| Crystal | Space group | Case | measured | Theory | Computed Eg^dir [eV] |
|---|---|---|---|---|---|
| wurtzite CuI | P63mc | +3% uniaxial strain along [0001] | unstrained CuI (sphalerite, F-43m): band gap 2.95 eV (298 K, direct) | PBEsol0 | 2.431 |
| SnSSe | P3m1 | -0.8% biaxial strain in the (0001) plane | - | revPBE+D3(BJ) | 0.773 |
| Cs2I6PbSn | No. 83 | - | Cs2I6PbSn (alloy, Pnma): band gap 1.35 eV (film, optical absorption onset) | DFT (PBE) | 1.015 |
| Cl7ISr4 | No. 6 | - | - | HSE06@PBE | 5.433 |